Computed values

Within r²SCAN+rVV10, Pb2MnTcO6 (#186) is found to have a largest atomic moment of 2.27 μB and a magnetisation of 0.00 T.
Within r2SCAN, Pt2SbTe2 (#194) is found to have an energy of formation of -0.42 eV/atom.
Within PBE, TiMnPd2Sb2 (I-42d) is found to have a density of 7.66 g/cm³ and a cohesive energy of 4.09 eV/atom.
Within HSE06+D3, alpha-lead monoxide is found to have a volume of 19.1 Å³/atom. In the lab, it shows a volume of 19.68 Å³/atom (77 K, diffraction).
Within PBE, PtBeAl3 (#156) is found to have a volume of 15.2 Å³/atom.
LiFe2OF5 (#8) was studied in PBE+U, where its volume equals 12.6 Å³/atom.
Cu3Mn5O12 (#71) was studied in r2SCAN, where its largest atomic moment equals 3.26 μB, its magnetisation equals 0.89 T, its size of the spin polarisation at Fermi level equals 90 % and its lead of parallel spins over the best other order equals 15 meV per magnetic atom.
Within r2SCAN, Sr2BeN2 (#139) is found to have a computed band gap of 1.31 eV.
Within r2SCAN, EuNi5InAs2 (P4/mmm) is found to have a volume of 15.3 Å³/atom.
Within r2SCAN, tetragonal SrCuO2 is found to have a net moment of 0.00 μB/atom.
Rb6Fe2Ge5As7 (Cm) was studied in r2SCAN, where its largest atomic moment equals 3.08 μB, its magnetisation equals 0.00 T and its lead of parallel spins over the best other order equals -220 meV per magnetic atom.
LaTh2O4N (#44) was studied in r2SCAN, where its volume equals 17.0 Å³/atom.
magnesium cobalt hydride (#107) (non-spin-polarized) was studied in r2SCAN, where its density equals 2.92 g/cm³ and its cohesive energy equals 2.77 eV/atom. Experimentally, Mg2CoH5 (P4/nmm) has a density of 2.882 g/cm³.
Within HSEsol, SrAuF (#129) is found to have a net moment of 0.00 μB/atom.
Within PBE, Ni3InH (#194) is found to have an energy of formation of -0.12 eV/atom.
Within r2SCAN, Ti3CuP2 (#115) is found to have a volume of 14.1 Å³/atom.